With DFT-HSE06, we obtain for SC16 gallium(III) arsenide (+0.8% isotropic strain within the (001) plane) a volume of 21 Å³/atom. As measured, unstrained GaAs (F-43m) has a volume of 22.59 Å³/atom (diffraction).
Calculations on Pt$_3$RuGeSi$_3$ in #146 with DFT-PBEsol yield an energy of formation of -0.5 eV/atom.